DFT results

crystal & space group & case & functional & result & experiment \\
\hline
gallium arsenide & - & (111) plane strained biaxially by +3% & bond-order (force field) & atomic volume 24 A^3/atom & unstrained GaAs (F-43m): volume 22.59 Å³/atom (diffraction) \\
α-Sn & Fd-3m & -1.2% biaxial strain in the (111) plane & DFT-PBEsol & lattice parameter a 6.507 Å; volumetric mass density 5.724 g/cm3; mean NN distance 2.815 Å; shortest Sn nearest-neighbour distance 2.815 Å; longest Sn bond length in the first coordination shell 2.828 Å; out-of-plane strain normal to (111) 0.869 % & unstrained Sn (grey, Fd-3m): a = 6.49 Å (293 K); unstrained Sn (α, Fd-3m): density 5.8 g/cm³ (293 K) \\
delta-niobium dihydride & - & +2.4% uniaxial deformation along [001] & PET-OMat-S (machine-learned potential) & lowest zone-center optical phonon frequency (negative if imaginary) 1060 cm⁻¹ & - \\
aluminum arsenide & - & -0.5% uniaxial deformation along [001] & DFT-PBEsol & Poisson's ratio from the Hill-averaged bulk and shear moduli 0.270; aggregate compressional wave velocity V$_{P}$ 5.827 km s⁻¹; polycrystalline shear wave velocity 3.271 km s⁻¹; Debye temperature from elastic constants 381.9 K & unstrained AlAs (F-43m): longitudinal speed of sound 5.7 km/s (approximate, derived from GaAs/AlAs superlattice line frequencies with elastic model, along growth axis, Raman folded acoustic phonons); unstrained AlAs (sphalerite, F-43m): Debye temperature 417 K; unstrained AlAs (zincblende, F-43m): Poisson's ratio 0.26 \\